Calculated properties

Formula	Space group	Case	Functional	Remark	Result	lab value
NaAsS2(0 0 1) surface	C2/c, #15	t_film = 8.2 Å	HSE06	-	calculated direct gap Eg,dir 1.863 eV	bulk NaAsS2 (P21/c): band gap = 2.23 eV
Nb3In(1 1 0) surface	P4/mmm, #123	t_film = 7.2 Å	PBEsol	-	E_vac − EF 4.66 eV	-
Si3C	P-1, #2	Mg-on-Si substitution (site 5 of 6), substitution level 1/24	PBEsol	-	lattice parameter along the a axis 3.429 Å; lattice constant b 6.156 Å; cell parameter along the c axis 11.46 Å; average distance from the impurity site to the 4 nearest atoms 2.454 Å; relative change in mean atomic volume 1.025 %	-
VPd11	Cmmm	(010) surface, 17.4 Å film	HSE06	-	E_vac − EF 4.96 eV	-
anti-K2NiF4-type K4OBr2(1 0 0) surface	-	t_film = 7.7 Å	HSE06	-	E_surf 0.19 J m⁻²	-
MnFe5Ni4(1 1 0) surface	P4mm, #99	t_film = 3.4 Å	HSE06	doubtful: it includes the strain energy of another functional's geometry	E_surf 1.73 J m⁻²	-
calcium nitride	C2/m, #12	-	PBEsol+D3(BJ)	-	calculated band gap 1.49 eV	Ca3N2 (α, anti-bixbyite, Ia-3): band gap = 1.55 eV
CuCdAlS3	Cm, #8	neutral vacancy on the Cd sublattice, vs. pure elements, 36 atoms/cell	PBEsol	-	formation energy E_f 2.05 eV	-